Cd3HgSe2Te2 [No. 25]
functional: LDA
mean atomic volume: 30.3 Å³ per atom

magnesium sulfide [No. 186]
functional: r²SCAN
mean atomic volume: 22.6 Å³ per atom
measured: MgS (Fm-3m): volume = 17.61 Å³/atom (diffraction)

BaCuRuAs2 [No. 119], (001) biaxial strain, ε = +0.5%
functional: PET-OMAD-S (machine-learned potential)
mean atomic volume: 20.7 Å³ per atom

PdNiSi2 [No. 11], (001) biaxial strain, ε = +2%
functional: MACE-MPA-0 (machine-learned potential)
mean atomic volume: 13.6 Å³ per atom

AuPdSn2 [No. 162], at 6 GPa
functional: GGA-PBEsol
mean atomic volume: 19.9 Å³ per atom

MnCu7Sb4 [No. 38], under uniaxial strain of +1% in the [001] direction
functional: GGA-PBE
mean atomic volume: 16.8 Å³ per atom

Ga3Te2S [No. 139], at 3 GPa
functional: GGA-PBEsol
mean atomic volume: 21.4 Å³ per atom

rock-salt cesium fluoride
functional: LDA
mean atomic volume: 24.6 Å³ per atom
measured: volume = 27.11 Å³/atom (diffraction)

Ba2BiTaO6 [R-3], -1% biaxial strain in the (0001) plane
functional: GGA-PBEsol
mean atomic volume: 15.5 Å³ per atom

SnMgS2 [P4mm], at 1 GPa
functional: LDA
mean atomic volume: 22.0 Å³ per atom

Rb4MoS4 [No. 215]
functional: PET-OMat-S (machine-learned potential)
mean atomic volume: 34.4 Å³ per atom

SnGeO3 [No. 12], (001) biaxial strain, ε = +1.5%
functional: vdW-DF-cx
mean atomic volume: 13.6 Å³ per atom